## K3YF6 (P21/c)
r²SCAN results
volume: 18.5 Å³/atom

## TaCuN2 (No. 194)
r2SCAN+rVV10 results
volume: 12.3 Å³/atom
observed: TaCuN2 (R-3m): volume = 12.38 Å³/atom (293 K, diffraction)

## Be2GeSe4 (No. 82)
r2SCAN+rVV10 results
volume: 20.4 Å³/atom

## SnNa2S3 (No. 15)
r²SCAN results
volume: 21.0 Å³/atom

## P-phase NaNbO3 (Pbcm)
r²SCAN results
volume: 11.9 Å³/atom
observed: volume = 11.88 Å³/atom (diffraction)

## antifluorite Li2Se (Fm-3m)
r2SCAN+rVV10 results
volume: 17.7 Å³/atom
observed: volume = 18.05 Å³/atom (diffraction)

## PtNiGe (No. 189)
r²SCAN results
volume: 13.5 Å³/atom

## La4Ba3O9 (No. 164)
r²SCAN results
volume: 18.3 Å³/atom

## TiYNaO4 (No. 62)
r²SCAN results
volume: 14.2 Å³/atom

## GdCs5O4 (No. 59)
r²SCAN results
volume: 29.1 Å³/atom

## BiLi2Rb4Sb (No. 51)
HSE06+D3 results
volume: 35.3 Å³/atom

## Cs3YAs2O6 (P-3m1)
r²SCAN results
volume: 20.7 Å³/atom

## TiFeSr2O6 (No. 123)
r2SCAN+U results
volume: 11.7 Å³/atom

## BiZnBaSb (No. 139)
r2SCAN+rVV10 results
volume: 30.7 Å³/atom

## HgThAs2O8 (No. 119)
r2SCAN+rVV10 results
volume: 13.9 Å³/atom

## ZnTh2 (No. 140)
PBE results
volume: 27.0 Å³/atom
observed: volume = 27.15 Å³/atom (diffraction)